Calculated properties

[DFT-r2SCAN] orthorhombic Cd2HgSe4Zn (space group Ima2): formation energy from the elements = -0.6 eV atom⁻¹
[SCAN+rVV10] cubic AlCs3F6 (space group Fm-3m): mean atomic volume = 19 Å3/atom [experiment: volume 20.26 Å³/atom (diffraction)]
[rVV10] RbTl2TaSe4 (space group I-42m): directional harmonic mean hole mass ⟨1/mh*⟩⁻¹ = 0.536 m0
[PET-MAD-S 1.6 (machine-learned potential)] orthorhombic CoNb15 (space group Cmmm): mean atomic volume = 18 Å3/atom
[MEAM (force field)] MnCo (space group P4/mmm) (remark: not the ground state): ΔE relative to the CsCl-type structure = -25.69 meV atom⁻¹
[DFT-PBEsol] NiWP2 (space group P63/mmc): B0 = 217 GPa
[PET-OMAD-S+D3(BJ) (machine-learned potential)] triclinic C10H12N2O8S2 (space group P-1), at 0.5 GPa (remark: without LO-TO splitting): maximum zone-center phonon frequency (no LO-TO splitting) = 3162 cm^-1
[rVV10] orthorhombic C6H2I2N2O (space group P212121): directional harmonic mean hole mass ⟨1/mh*⟩⁻¹ = 1.448 m0, polycrystalline shear modulus in the Voigt-Reuss-Hill approximation = 4.81 GPa, isotropic Young's modulus in the Voigt–Reuss–Hill (VRH) scheme = 12.72 GPa, νH = 0.322